First-principles data

## SnSi2Ge3 (C222), ε_biax = -1% in the (001) plane
PBEsol results
volume: 23.3 Å³ per atom

## Li2CdZnF6 (R3)
SevenNet-l3i5 (machine-learned potential) results
bulk modulus: 53 GPa

## VSnS4 (Cmmm), under 2 GPa pressure
PBEsol results
lattice constant a: 7.963 Å
lattice constant b: 7.995 Å
lattice constant c: 3.718 Å
density: 4.180 g/cm³
mean distance to the nearest neighbour: 2.357 Å
shortest distance from V to its first shell of neighbours: 2.317 Å

## ordered Hf0.5Zr0.5Zn3 (I4mm)
PBEsol results
volume: 15.8 Å³ per atom

## MoRu2 (Fd-3m)
WC results
density of states within about 0.2 eV of the Fermi level: 1.407 states/eV per atom

## HfNb3N4 (P-6m2)
PET-OMAD-S (machine-learned potential) results
volume: 10.7 Å³ per atom

## Ge2SbAlTe5 (P3m1)
LDA results
formation energy: -0.17 eV per atom

## W4S5Se3 (Pm), +3% biaxial strain in the (001) plane, other dimensions held
GW (G₀W₀@PBE) results
computed smallest direct gap: 1.613 eV

## BN (P-6m2)
LDA results
volume: 8.6 Å³ per atom
measured: BN (F-43m): volume = 5.91 Å³/atom (diffraction)

## Sr2ZrTiO6 (P4/mmm)
MACE-MPA-0 (machine-learned potential) results
formation energy: -3.30 eV per atom

## Cr4MnFeB4 (P4/m), +1.5% [001] uniaxial strain, lateral dimensions fixed
PBEsol results
mean distance to the nearest neighbour: 2.028 Å
shortest distance from B to its first shell of neighbours: 1.806 Å
longest distance from B to its first shell of neighbours: 1.806 Å

## Li4Sr (P63/mmc), +2.4% [0001] uniaxial strain, lateral dimensions fixed
PBE results
density of states within about 0.4 eV of the Fermi level: 0.643 states/eV per atom
energy relative to the unstrained cell: 0.963 meV/atom
uniaxial stress, positive in tension: 0.448 GPa

## Sc4CuAgAl2 (P4/mmm), ε_biax = -1% in the (001) plane
LDA results
strain normal to the (001) plane: 1.404 %

## Cu3Au-type PtNi3
r²SCAN results
volume: 11.9 Å³ per atom

## HgZnSSe (Pmm2)
WC results
computed band gap: 0.00 eV

## PbCaTiZrO6 (F-43m)
PBE results
remark: doubtful
hole mass (harmonic mean over directions): 1.502 m_e

## Fe3AlB (Pm-3m)
PBEsol results
density: 6.332 g/cm³
mean distance to the nearest neighbour: 2.044 Å
lattice constant a: 3.776 Å
mean distance from the B site to its 6 nearest neighbours: 1.888 Å

## ordered Hf0.25Ti0.75O2 (C2/m), ε_biax = +2% in the (100) plane
PBEsol results
longest distance from Ti to its first shell of neighbours: 2.010 Å
strain normal to the (100) plane: -2.506 %

## ordered MoS1.25Se0.75 (Pm), ε_biax = -1.6% in the (001) plane
GFN1-xTB (tight binding) results
mean electron effective mass: 0.86 electron masses

## LaLuIn2O6 (R32), at the lattice parameters of LaBiIn2O6
PBEsol results
lowest optical phonon at the zone centre (negative if imaginary): -161.2 cm⁻¹

## In6P5As (C222)
LDA results
volume: 25.3 Å³ per atom

## ordered PbSe0.6Te0.4 (C2/m)
AM05 results
computed smallest direct gap: 0.516 eV

## AlCu (P4/mmm)
MACE-MPA-0 (machine-learned potential) results
remark: without LO-TO splitting
highest zone-center phonon frequency: 241 cm⁻¹

## Ta2NbMoCo8 (P3m1)
PBE results
lattice constant a: 4.760 Å
lattice constant c: 7.716 Å
density: 11.21 g/cm³
mean distance to the nearest neighbour: 2.481 Å
shortest distance from Ta to its first shell of neighbours: 2.718 Å
longest distance from Ta to its first shell of neighbours: 2.962 Å